{"compound": "orthorhombic Bi2S3", "expt.": "band gap 1.3 eV (orthorhombic)", "method": "HSE06 hybrid DFT", "computed bandgap [eV]": 1.98}
{"compound": "Be2B2O5", "space_group": "Imm2", "method": "r2SCAN meta-GGA", "computed bandgap [eV]": 6.64}
{"compound": "Rb2PtTe2", "space_group": "Immm", "method": "HSE06 hybrid DFT", "computed bandgap [eV]": 1.70}
{"compound": "tetragonal TlS", "space_group": "I4/mcm", "expt.": "band gap 0.9 eV", "method": "DD-r2SCANH with spin-orbit coupling", "computed bandgap [eV]": 1.36}
{"compound": "BaZnO2", "space_group": "P3121", "method": "HSE06 hybrid DFT", "computed bandgap [eV]": 3.94}
{"compound": "α-NaOH", "space_group": "Cmcm", "method": "HSE06 hybrid DFT", "computed bandgap [eV]": 4.81}
{"compound": "SrCdO2", "space_group": "R-3m", "method": "r2SCAN meta-GGA", "computed bandgap [eV]": 2.29}
{"compound": "trechmannite (AgAsS2)", "expt.": "AgAsS2 (phase not stated): band gap 1.95 eV", "method": "r2SCANh", "computed bandgap [eV]": 2.37}
{"compound": "GaNbO4", "space_group": "P-421m", "method": "DD-RSH-CAM with spin-orbit coupling", "computed bandgap [eV]": 4.33}
{"compound": "AgAuS", "space_group": "Fddd", "method": "r2SCAN+rVV10", "computed bandgap [eV]": 0.29}
{"compound": "K2LaBiTe4", "space_group": "P2/m", "method": "HSE06 with spin-orbit coupling", "computed bandgap [eV]": 1.40}
{"compound": "BaAgF4", "space_group": "I4/mcm", "method": "HSE06 hybrid DFT", "computed bandgap [eV]": 3.09}